xenotime yttrium phosphate
functional: r2SCANh
remark: the highest of several in any direction
long-wavelength LO phonon frequency ωLO: 1202 1/cm

YAG (YAG) in #230, r2SCAN-optimized structure
functional: r2SCAN0
calculated band gap: 7.37 eV
expt.: optical gap = 6.4 eV (garnet, single crystal)

rutile magnesium fluoride in #136
functional: HSE06+D3
bulk elastic modulus: 107 GPa
expt.: bulk modulus = 102 GPa (298 K)

rock-salt EuSe in Fm-3m
functional: PBEsol
TO(Γ) frequency: 150 1/cm
expt.: zone-centre TO phonon = 134 cm⁻¹ (cubic, 2 K, IR measurement)

natalyite (NaVSi2O6)
functional: r2SCAN
spin magnetic moment μS on the vanadium atom: 1.50 Bohr magnetons

monoclinic perovskite bismuth manganite in #15
functional: HSE06+D3
mean atomic volume: 12.1 Å^3/atom

CuAlTe2 in I-42d
functional: BLYP
calculated band gap: 0.73 eV
expt.: band gap = 2.06 eV

alpha-MgH2 in P42/mnm, on the r2SCAN structure
functional: HSE06 with spin-orbit coupling
calculated minimum vertical gap between the valence and conduction bands: 5.78 eV

monoclinic lanthanum phosphate, r2SCAN-optimized structure
functional: HSE06
calculated band gap: 7.47 eV
expt.: band gap = 8.7 eV

chromium(III) oxychloride in #59
functional: r2SCAN+D3
net spin moment: 1.00 μ_B/atom

dimorphite (tetraarsenic trisulfide)
functional: LAK
mean atomic volume: 29.6 Å^3/atom
expt.: volume = 26.08 Å³/atom (diffraction)

Nb3Se5Cl7 in #11
functional: PBE
remark: it relaxed far from the starting structure
mean atomic volume: 31.7 Å^3/atom
expt.: volume = 24.81 Å³/atom (diffraction)

strontiofluorite (strontium fluoride)
functional: RPBE
calculated band gap: 6.81 eV

orthorhombic silver sulfate in #70
functional: PBE
mean atomic volume: 14.7 Å^3/atom
expt.: volume = 13.40 Å³/atom (diffraction)

alpha-cobalt(II) iodide in #164
functional: r2SCAN
calculated band gap: 1.09 eV

srebrodolskite (dicalcium ferrite)
functional: PET-OMat, Reuss's bound at 300 K, on a structure that the potential relaxed and DFT didn't
bulk elastic modulus: 111 GPa